Simulation summary

* SrAuGe₃ [I4mm, no. 107]: optB88-vdW V/N 22.8 Å^3/atom
* Lu₂ZnTiO₆ [R3̄, no. 148]: HSE06 hybrid DFT V/N 11.7 Å^3/atom
* layered LiNbO₂, under biaxial strain of -2% in the (101̄0) plane: DFT (PBEsol) V/N 9.1 Å^3/atom; vs observed: unstrained LiNbO2 (P63/mmc): volume = 9.66 Å³/atom (diffraction)
* HfIrCuAl [F4̄3m, no. 216]: MS0 V/N 15.0 Å^3/atom